## orthorhombic AgCNS
r²SCAN results
energy of formation: 0.17 eV/atom
observed: AgCNS (C2/c): formation enthalpy 88 kJ/mol (298 K)

## KHg2AlS4 (I222, #23)
HSE06 results
energy of formation: -0.83 eV/atom

## Sr2Y2Au2SeS5 (Pm, #6)
PBEsol results
energy of formation: -1.57 eV/atom

## La2Pd2Sn (P4/mbm, #127)
MS0 results
remark: doubtful: it includes the strain energy of another functional's geometry
energy of formation: -0.96 eV/atom